Simulation summary

## EuHfO3 in Pm-3m
r2SCAN+rVV10 results
total magnetic moment per atom: 1.40 Bohr magnetons per atom

## Cs2CuF6 in I4/mmm
r²SCAN results
remark: the magnetic order is undecided
total magnetic moment per atom: 0.11 Bohr magnetons per atom

## K2As in Immm
HSE results
total magnetic moment per atom: 0.00 Bohr magnetons per atom

## trigonal Mg4HgS5 in P-3m1, trigonal
r2SCAN+rVV10 results
total magnetic moment per atom: 0.00 Bohr magnetons per atom

## orthorhombic Eu(OCN)2 in Fdd2, orthorhombic
r²SCAN results
total magnetic moment per atom: 1.00 Bohr magnetons per atom

## tetragonal UPd2Si2 in I4/mmm, tetragonal
GGA-PBE results
total magnetic moment per atom: 0.00 Bohr magnetons per atom

## Sr3Sc2O5Br2 in I4/mmm
r2SCAN0 results
total magnetic moment per atom: 0.00 Bohr magnetons per atom

## MnSiF6 in P312
r2SCAN+U results
total magnetic moment per atom: 0.00 Bohr magnetons per atom

## Mn2BiSb in P-6m2
r²SCAN results
total magnetic moment per atom: 1.93 Bohr magnetons per atom

## monoclinic Ba4Cu3MoO12 in C2/m, monoclinic
r²SCAN results
total magnetic moment per atom: 0.00 Bohr magnetons per atom

## WGe2 in I4/mmm
r²SCAN results
total magnetic moment per atom: 0.00 Bohr magnetons per atom

## tetragonal Mn2CoGa in P4/mmm, tetragonal
GGA-PBE results
total magnetic moment per atom: 1.93 Bohr magnetons per atom
experimental value: Mn2CoGa (F-43m): saturation moment per atom = 0.5125 μB (polycrystal, 5 K, SQUID VSM magnetisation)

## NaGeTaO5 in C2/c
GGA-PBE results
total magnetic moment per atom: 0.00 Bohr magnetons per atom

## TlSe-type KInS2
GGA-PBE results
total magnetic moment per atom: 0.00 Bohr magnetons per atom

## tetragonal La2ZnBi4 in P-4m2, tetragonal
r²SCAN results
total magnetic moment per atom: 0.00 Bohr magnetons per atom

## TlBr2 in I-42m
vdW-DF-cx results
total magnetic moment per atom: 0.00 Bohr magnetons per atom